DFT results

orthorhombic Hf4CN in Cmmm, #65, 1:1 superlattice
functional: MACE-MPA-0 (machine-learned potential)
volume: 16.0 Å³ per atom

tetragonal GaBIn2P4 in P-4m2, #115, 1:1 superlattice
functional: GFN1-xTB (tight binding)
volume: 21.4 Å³ per atom

rhombohedral HfSnH4 in R-3m, #166
functional: PET-MAD-S 1.6 (machine-learned potential)
volume: 11.0 Å³ per atom

hexagonal ZrN in P63/mmc, #194
functional: GGA-PBEsol
volume: 12.3 Å³ per atom
measured: ZrN (Fm-3m): volume = 11.99 Å³/atom (diffraction)

monoclinic ZrSnSe2S2 in P2/m, #10, 2:2 superlattice
functional: LDA
volume: 22.7 Å³ per atom

trigonal HgPbMg2Se4 in P3m1, #156, 3:3 superlattice
functional: GGA-PBEsol
volume: 29.6 Å³ per atom

orthorhombic TaNbCN in Pmm2, #25, 1:1 superlattice
functional: GGA-PBE
volume: 11.2 Å³ per atom

trigonal GdScO3 in P3m1, #156, 3:3 superlattice
functional: rigid-ion Morse (force field)
remark: doubtful: it relaxed to a cell whose proportions differ from the given one's by over 8%
volume: 13.7 Å³ per atom
measured: GdScO3 (Pnma): volume = 12.47 Å³/atom (diffraction)

monoclinic Ge4SSeTe2 in Pm, #6
functional: r2SCAN+rVV10
volume: 25.4 Å³ per atom

diamond-cubic Ge in Fd-3m, #227
functional: AM05
volume: 23.0 Å³ per atom
measured: volume = 22.64 Å³/atom (298 K, diffraction)

cubic SrH2 in Fm-3m, #225
functional: r2SCAN+D3(BJ)
volume: 16.5 Å³ per atom
measured: SrH2 (Pnma): volume = 14.93 Å³/atom (293 K, diffraction)

trigonal Ti4Al2CN in P-3m1, #164, 1:1 superlattice
functional: GGA-PBE
volume: 13.6 Å³ per atom

orthorhombic TiGaAl2Sb2As2 in Pmm2, #25, 4:4 superlattice
functional: rVV10
volume: 27.5 Å³ per atom

LaNi2Ge2 in I4/mmm
functional: PET-OMat-S (machine-learned potential)
volume: 17.5 Å³ per atom

tetragonal NiAgCu2 in I4/mmm, #139
functional: SevenNet-0 (machine-learned potential)
volume: 13.1 Å³ per atom

trigonal LiGaO2 in P3m1, #156
functional: SevenNet-0 (machine-learned potential)
volume: 11.2 Å³ per atom
measured: LiGaO2 (Pna21): volume = 10.75 Å³/atom (diffraction)

trigonal Ti2NbVCr2N6 in P-3m1, #164, 2:2 superlattice
functional: PET-OMat-S (machine-learned potential)
volume: 9.4 Å³ per atom

Sn4TeSSe2 in P4/mmm, 2 + 2 superlattice
functional: GGA-PBEsol
remark: doubtful: differences from other cells or methods may come from unequal k-meshes, smearings or other settings
volume: 28.1 Å³ per atom

trigonal ScBN2 in P3m1, #156
functional: PET-MAD-S 1.6 (machine-learned potential)
volume: 10.3 Å³ per atom

orthorhombic FePtPdNi in Pmmm, #47
functional: EAM (force field)
volume: 12.9 Å³ per atom

orthorhombic Mg2CdAsP in Pmm2, #25, 1:1 superlattice
functional: PW91
volume: 21.1 Å³ per atom

orthorhombic ZrPdSi2 in Pmn21, #31
functional: GGA-PBEsol
volume: 15.4 Å³ per atom

monoclinic SnPbSi2CGe3 in Pm, #6, 2:2 superlattice
functional: GGA-PBEsol
volume: 22.5 Å³ per atom

tetragonal CoNiSi2Ge2 in P4mm, #99, 1:1 superlattice
functional: GGA-PBE
volume: 14.2 Å³ per atom

rhombohedral CoPd in R-3m, #166, 1:1 superlattice
functional: GGA-PBE
volume: 13.4 Å³ per atom

tetragonal Mn2Cu2Cd2AlIn in P4mm, #99, 2:2 superlattice
functional: SevenNet-l3i5 (machine-learned potential)
volume: 16.0 Å³ per atom

tetragonal SrNaInHg in P4/mmm, #123, 2:2 superlattice
functional: r²SCAN
volume: 29.1 Å³ per atom

cubic BaSrHfSnO6 in F-43m, #216, 1:1 superlattice
functional: SevenNet-0 (machine-learned potential)
volume: 14.4 Å³ per atom

trigonal CsKSn2P2 in P3m1, #156, 2:2 superlattice
functional: PET-OMAD-S (machine-learned potential)
volume: 30.6 Å³ per atom

monoclinic CsK3Cd2Hg2Sb4 in Pm, #6, 1:1 superlattice
functional: GGA-PBE
volume: 37.9 Å³ per atom

tetragonal Pt2NiPdSi2 in P-4m2, #115, 1:1 superlattice
functional: WC
volume: 14.7 Å³ per atom

orthorhombic ScTaO4 in Cmmm, #65
functional: r²SCAN
volume: 11.9 Å³ per atom